Calculated properties

r²SCAN+rVV10 run on TaTcTe4 (Pmma) finished: crystallographic density Dx = 8.33 g cm⁻³, E_coh per atom = 4.54 eV/atom
DFT (PBE) run on h-YFeO3 (P63/mmc, No. 194) finished: V/N = 12.7 Å3/atom [lab value: YFeO3 (Pnma): volume = 11.19 Å³/atom (diffraction)]
r²SCAN+rVV10 run on LiTl2ScCl6 (Fm-3m, No. 225) finished: ΔEf = -1.95 eV/atom
DFT (r2SCAN) run on Tl2SiKrF6 (I4/mmm) finished: crystallographic density Dx = 5.65 g cm⁻³, E_coh per atom = 3.97 eV/atom
DFT (r2SCAN) run on YNi4B4 (P42/n, No. 86) finished: magnetization M = 0.00 μ_B/atom
r²SCAN+U run on U2O3 (P-3m1, No. 164) finished: V/N = 15.6 Å3/atom
hybrid DFT (HSE06) run on NaLi2Zn3P3 (R3m) finished: calculated Eg^dir = 1.99 eV
DFT (r2SCAN) run on Cs2PdBiAs (P21/m, No. 11) finished: V/N = 37.9 Å3/atom